Computed values

optB88-vdW gives InPd2Sr2 in C2/c, #15 a mean density of states in a window of roughly ±0.4 eV centred on EF of 0.481 states/eV per atom. GGA-PBEsol predicts that a Cl_O center in normal spinel magnesium orthotitanate (Cl doping level: 3.12%) has a total spin moment ms of the cell of 1 μB and a maximum spin magnetic moment on a single atom of 0.356 μB. PBE+rVV10L predicts that a Si_Au[0] center in AuCoSi2 in Pmn21, #31 (calculated in a cell of 32 atoms) has a mean density of states in a window of roughly ±0.4 eV centred on EF of 0.397 states/eV per atom. GGA-PBE gives Mg substituting for In in InGaAl2O6 in R3 (1 in 4) an energy of substitution of -0.76 eV. GGA-PBE gives AgCo3 in I4/mmm, #139 a heat of formation of 0.35 eV atom⁻¹. GGA-PBEsol predicts that an In_Cd center (site 2 of 4) in Cd4SeTe3 in Pm, #6 (1/16 substitution) has an energy of substitution of 0.75 eV. GGA-PBEsol predicts that ZnCoFeCr in F-43m, #216 has a heat of formation of 0.26 eV atom⁻¹. GGA-PBEsol predicts that Mn2LaSi2(101) in I4/mmm, #139 (11.1 Å thin film) has a mean NN distance of 2.471 Å, a z_max − z_min of the slab's atomic positions of 10.05 Å and a minimum atomic pair distance r_min of 2.294 Å. GGA-PBE predicts that alpha-cristobalite silica(001) in P41212, #92 (10.6 Å thin film) has a mean NN distance of 1.600 Å, a z_max − z_min of the slab's atomic positions of 9.931 Å and a minimum atomic pair distance r_min of 1.527 Å. rev-vdW-DF2 predicts that Br substituting for Te in HfSiTe in P4/nmm (1 in 8) has a mean density of states in a window of roughly ±0.4 eV centred on EF of 0.238 states/eV per atom. GGA-PBE gives NbCrC2(11-20) in P-6m2, #187 (5.8 Å thin film) (remark: doubtful) a mean density of states in a window of roughly ±0.2 eV centred on EF of 0.906 states/eV per atom. Experiment gives ZnO (zincite, P63mc) a bulk modulus of 139.4 GPa (polycrystal, 298 K, adiabatic, 99% dense, ultrasonic interferometry). PET-MAD-S 1.6 (machine-learned potential) gives ZnO in F-43m an incompressibility of 147 GPa. rev-vdW-DF2 predicts that TiHfN2Cl2 in Pmm2, #25 (remark: doubtful) has a CBM effective mass of 0.50 mₑ. LAK predicts that the (001) surface of BaGeO3 in P212121 (6.4 Å film) has a VBM depth below vacuum of 5.51 eV. When CdS (P63mc) is measured, the electron affinity is 4.8 eV (single crystal, photoemission). WC predicts that zinc-blende cadmium sulfide(110) in F-43m, #216 (6.2 Å thin film) has an electron affinity χ of 4.12 eV. Experiment gives Pt3Te4 (R-3m) a volume of 23.21 Å³/atom (diffraction). GGA-PBE gives mitrofanovite Pt3Te4 an atomic volume of 24.6 Å3/atom.